Within DFT (r2SCAN), tetragonal SrHfO3 [I4/mcm] (+3% biaxial strain in the (100) plane) is found to have a volume per atom of 14 Å^3/atom. Within hybrid DFT (HSE06), TaZrMo4 [F-43m] is found to have a volume per atom of 17 Å^3/atom. Within HISS+SOC, BaCaMg2 [C2/m] is found to have a volume per atom of 37 Å^3/atom. orthorhombic PbSi4C [Imm2] (-1.2% uniaxial strain parallel to [010]) was studied in PET-OMat-S (machine-learned potential), where its volume per atom equals 19 Å^3/atom. Within hybrid DFT (HSE06), cubic Pd3Rh [Pm-3m] is found to have a volume per atom of 15 Å^3/atom. Within rMS-RPBEl, tetragonal Ir2PtNi [I-4m2] (+0.75% (001) biaxial strain) is found to have a volume per atom of 14 Å^3/atom. hexagonal LaNi3Cu2 [P6/mmm] (+2.4% (0001) biaxial strain) was studied in HISS, where its volume per atom equals 15 Å^3/atom. Within rev-vdW-DF2, rhombohedral Nb2W5 [R-3m] is found to have a volume per atom of 16 Å^3/atom. Within DFT (PBEsol), orthorhombic Ag2InCl3 [Immm] is found to have a volume per atom of 24 Å^3/atom. cubic Ba2SbO6 [Fm-3m] was studied in TM, where its volume per atom equals 16 Å^3/atom. Within AM05, hexagonal Hf2GaP [P63/mmc] is found to have a volume per atom of 18 Å^3/atom. La2O2Te [I4/mmm] was studied in PET-OMAD-S (machine-learned potential), where its volume per atom equals 21 Å^3/atom. Measurements on it find a volume of 22.26 Å³/atom (diffraction). NiAuIn [Imma] was studied in BLYP, where its volume per atom equals 20 Å^3/atom. Within EAM (force field), tetragonal Au2Ag3 [I4/mmm] (external pressure of 3 GPa) is found to have a volume per atom of 17 Å^3/atom. orthorhombic ordered Cd0.25Zn0.75Te0.5Se0.5 [Pmm2] was studied in MACE-MPA-0 (machine-learned potential), where its volume per atom equals 28 Å^3/atom. triclinic SnPbGe2Si8 [P1] (+2.4% (010) biaxial strain) was studied in DFT (r2SCAN), where its volume per atom equals 24 Å^3/atom. rhombohedral RbMoF6 [R-3] was studied in hybrid DFT (HSE06), where its volume per atom equals 18 Å^3/atom. Within DFT (r2SCAN), NiPtCuAl [Pmmm] is found to have a volume per atom of 13 Å^3/atom. Within vdW-DF2, trigonal Mg2ZnO3 [P3m1] (external pressure of 3 GPa) is found to have a volume per atom of 12 Å^3/atom. orthorhombic Ag2MgGeS2Te2 [Fmm2] was studied in PET-OMat-S (machine-learned potential), where its volume per atom equals 27 Å^3/atom. hexagonal LiBeBi [P63mc] was studied in r2SCAN+D3(BJ), where its volume per atom equals 18 Å^3/atom. TaW3 [P4/mmm] was studied in DFT (r2SCAN), where its volume per atom equals 16 Å^3/atom. orthorhombic Cr3ReFe2Al2 [Fmmm] was studied in hybrid DFT (HSE06), where its volume per atom equals 12 Å^3/atom. Within AM05, CeCuGe [P63/mmc] (+0.8% biaxial strain in the (0001) plane) is found to have a volume per atom of 20 Å^3/atom. Measurements on unstrained CeCuGe (P63/mmc) find a volume of 21.28 Å³/atom (diffraction). Within DFT-LDA, tetragonal AgAuCaGeTe4 [I-4] is found to have a volume per atom of 32 Å^3/atom. Within rev-vdW-DF2, VS [Pnma] is found to have a volume per atom of 13 Å^3/atom. Experimentally, VS (Pnma) has a volume of 14.11 Å³/atom (diffraction). rhombohedral PtSe [R3m] was studied in optB88-vdW, where its volume per atom equals 20 Å^3/atom. Within DFT (r2SCAN), tetragonal Zr2AgIn [P4/mmm] is found to have a volume per atom of 21 Å^3/atom. Within WC, MgO2 [Pa-3] (+1.5% uniaxial strain along [001]) is found to have a volume per atom of 10 Å^3/atom. Within DFT (r2SCAN), hexagonal CaAg2Ga3 [P6/mmm] is found to have a volume per atom of 19 Å^3/atom. fergusonite LuNbO4 [C2/c] (-1% biaxial strain in the (001) plane) was studied in DFT (r2SCAN), where its volume per atom equals 12 Å^3/atom. orthorhombic SiSe2 [Ibam] was studied in PET-MAD-S 1.6 (machine-learned potential), where its volume per atom equals 29 Å^3/atom.